When Al3TiRh4 (P4/mmm) is calculated with DFT-LDA, the calculated energy band gap is 0.00 eV. As measured, unstrained Ge2N2O (Cmc21) has a volume of 13.68 Å³/atom (diffraction). We ran r2SCAN meta-GGA on Ge2N2O (Cmc21) ([010] axis strained uniaxially by -2%) and found that its volume is 13.6 Å^3/atom. We ran PET-OMat-S (machine-learned potential) on Al3PAs2 (I-4m2) (external pressure of 2 GPa) and found that its lattice thermal conductivity (κ_xx + κ_yy + κ_zz)/3 at room temperature is 46.62 W/(m·K), its lattice thermal conductivity perpendicular to the c axis at room temperature is 50.62 W/(m·K), its κ_ph ∥ c at room temperature is 38.63 W/(m·K) and its κ_l,avg (300 K, no isotope scattering) is 46.62 W/(m·K). When Sn4Si3C (P3m1) is calculated with GFN1-xTB (tight binding) (remark: without LO-TO splitting), the highest optical phonon frequency at Γ is 548 cm⁻¹.